According to MEAM (force field), hcp Y in No. 194 ((0001) in-plane biaxial strain of +0.5%) has a lowest optical phonon at the zone centre (negative if imaginary) of 98.32 cm⁻¹.
At the DFT-r2SCAN level, TiSiC2 in No. 115 (remark: doubtful: it includes the strain energy of another functional's geometry) shows a formation energy of -0.24 eV per atom.
At the DFT-PBEsol level, rock salt LaSe shows a volume of 27.3 Å³ per atom. When it is measured, the volume is 27.65 Å³/atom (diffraction).
At the PET-OMAD-S (machine-learned potential) level, InAl2P3 in No. 119 shows a formation energy of -0.44 eV per atom.
According to DFT-r2SCAN, fluorite-type CoSi2 in No. 225 (+1.5% strain applied along the [001] axis) has a resistivity times mean free path, ρλ (in the basal plane) of 9.581 10⁻¹⁶ Ω m², a resistivity times mean free path, ρλ (along c) of 9.102 10⁻¹⁶ Ω m², an energy relative to the unstrained cell of 1.149 meV/atom and a uniaxial stress, positive in tension of 2.025 GPa.
At the HSE06@PBE level, zinc-blende GaP in F-43m (+0.8% biaxial strain in the (001) plane) shows a calculated band gap of 2.11 eV. In the lab, unstrained GaP (zinc blende, F-43m) shows a band gap of 2.26 eV (indirect).
At the DFT-PBEsol level, Ga2AlPAs2 in I-4m2 shows a transverse speed of sound in a polycrystal of 3.188 km/s and an elastic Debye temperature of 376.8 K.
According to MACE-MPA-0 (machine-learned potential), TiVGe2 in No. 123 has a formation energy of -0.21 eV per atom.
At the HSE06@PBE level, Al3PAsSb in No. 44 shows a calculated band gap of 1.71 eV.
At the GW (G0W0@PBEsol) level, rock-salt NaCl in Fm-3m (at 4 GPa) shows a calculated smallest direct gap of 8.490 eV. Experimentally, NaCl (rock salt (B1), Fm-3m) at ambient pressure has a band gap of 8.44 eV.
At the PBEsol+D3(BJ) level, Sr6SnPbO2 in No. 225 shows a bulk modulus of 55 GPa.
At the MEAM (force field) level, Ti in Fm-3m (at 8 GPa) shows a volume of 16.5 Å³ per atom. In experiments on Ti (P63/mmc) at ambient pressure, the volume is 17.66 Å³/atom (diffraction).
At the SevenNet-0 (machine-learned potential) level, ScYN2 in No. 129 shows a lowest optical phonon at the zone centre (negative if imaginary) of 131.4 cm⁻¹.
At the r²SCAN+rVV10 level, TiSe in No. 187 (using the TiS cell parameters) shows a calculated band gap of 0.00 eV.
According to AM05, RuIrGeV in No. 99 has a density of states within about 0.2 eV of the Fermi level of 0.840 states/eV per atom and a mean Fermi velocity of 3.815 10⁵ m/s.
At the DFT-PBEsol level, PtGe in No. 194 (using the PtSn cell parameters) shows a density of states within about 0.2 eV of the Fermi level of 0.535 states/eV per atom, a mean Fermi velocity of 6.749 10⁵ m/s, a Drude plasma energy (mean over directions) of 6.409 eV, a Drude plasma energy (in the basal plane) of 6.782 eV, a Drude plasma energy (along c) of 5.589 eV and a resistivity times mean free path, ρλ (mean over directions) of 9.478 10⁻¹⁶ Ω m².
According to PET-MAD-S 1.6+D3(BJ) (machine-learned potential), LiAsCl6 in R-3 has a lowest optical phonon at the zone centre (negative if imaginary) of 88.65 cm⁻¹.
According to DFT-PBEsol, BN in F-43m (-0.5% biaxial strain in the (001) plane) has a longitudinal speed of sound in a polycrystal of 16.14 km/s, a transverse speed of sound in a polycrystal of 10.55 km/s and an elastic Debye temperature of 1913 K. Experimentally, unstrained BN (zinc blende, F-43m) has a transverse speed of sound of 11200 m/s (orientational average, inelastic X-ray scattering). Experimentally, unstrained BN (zincblende, F-43m) has a longitudinal speed of sound of 16420 m/s (orientational average, from measured elastic moduli) and a Debye temperature of 1700 K (derived from infrared spectrum, infrared spectroscopy).
At the GW (G0W0@PBE) level, rock salt BaSe (at 6 GPa) shows a calculated band gap of 2.76 eV. When BaSe (NaCl type, Fm-3m) at ambient pressure is measured, the band gap is 3.42 eV (single crystal, 2 K, indirect, X conduction band to Gamma valence band).
According to DFT-PBE, γ-CuBr in No. 216 has a volume of 23.5 Å³ per atom. In the lab, it shows a volume of 23.09 Å³/atom (diffraction).
According to PET-OMAD-S (machine-learned potential), ordered K2Se0.5S0.5 in No. 123 has a bulk modulus of 18 GPa.
At the DFT (LDA) level, alpha-LaC2 ((001) in-plane biaxial strain of +1.2%) shows a density of states within about 0.2 eV of the Fermi level of 0.335 states/eV per atom, a mean Fermi velocity of 7.387 10⁵ m/s, an energy relative to the unstrained cell of 2.547 meV/atom and a mean in-plane stress, positive in tension of 2.832 GPa.
According to GW (G0W0@PBE), Li2SiN2 in I4/mmm (on the lattice of Li2CN2) has a calculated smallest direct gap of 2.899 eV.
At the LDA (VWN) level, rock salt YS in No. 225 ((001) in-plane biaxial strain of +1.6%) shows a density of states within about 0.2 eV of the Fermi level of 0.450 states/eV per atom and a mean Fermi velocity of 8.746 10⁵ m/s.
According to DFT (LDA), HfPd2Ga in No. 225 has a formation energy of -0.78 eV per atom.
At the DFT-PBEsol level, Al2PAs in R-3m shows a resistivity times mean free path, ρλ (mean over directions) of 14.05 10⁻¹⁶ Ω m², a resistivity times mean free path, ρλ (in the basal plane) of 13.13 10⁻¹⁶ Ω m², a resistivity times mean free path, ρλ (along c) of 16.35 10⁻¹⁶ Ω m², a Poisson's ratio (Hill average) of 0.287, a longitudinal speed of sound in a polycrystal of 6.466 km/s and a transverse speed of sound in a polycrystal of 3.537 km/s.
According to DFT-PBE, Ti2AlC MAX phase in No. 194 ((0001) in-plane biaxial strain of -1.5%) has a density of states within about 0.2 eV of the Fermi level of 0.374 states/eV per atom, an energy relative to the unstrained cell of 7.087 meV/atom and a mean in-plane stress, positive in tension of -5.372 GPa.
At the PET-MAD-S 1.6 (machine-learned potential) level, rock-salt NbC in Fm-3m shows a shear modulus (Hill average) of 104.5 GPa, a Young's modulus (Hill average) of 269.5 GPa, an elastic constant C11 of 495.4 GPa, an elastic constant C12 of 71.99 GPa, an elastic constant C44 of 62.39 GPa and a Poisson's ratio (Hill average) of 0.289. In experiments on it, the shear modulus is 188 GPa (B1, 300 K), the Young's modulus is 580 GPa, the C11 is 620 GPa (rock salt, single crystal), the C12 is 200 GPa (rock salt, single crystal), the C44 is 150 GPa (rock salt, single crystal) and the Poisson's ratio is 0.21 (fcc).
At the DFT-r2SCAN level, WRe in No. 221 shows a density of states within about 0.2 eV of the Fermi level of 0.809 states/eV per atom, a Drude plasma energy (mean over directions) of 8.755 eV and a resistivity times mean free path, ρλ (mean over directions) of 5.112 10⁻¹⁶ Ω m².
According to DFT-r2SCAN, TiRuAl2 in F-43m has a calculated smallest direct gap of 0.625 eV.
At the DFT-r2SCAN level, AlB2-type TiB2 ((0001) in-plane biaxial strain of +2%) (remark: without LO-TO splitting) shows a highest zone-center phonon of 807 cm⁻¹.
At the RPBE level, Li2O in Fm-3m (at 8 GPa) shows a volume of 8.0 Å³ per atom. In the lab, Li2O (Fm-3m) at ambient pressure shows a volume of 8.23 Å³/atom (diffraction).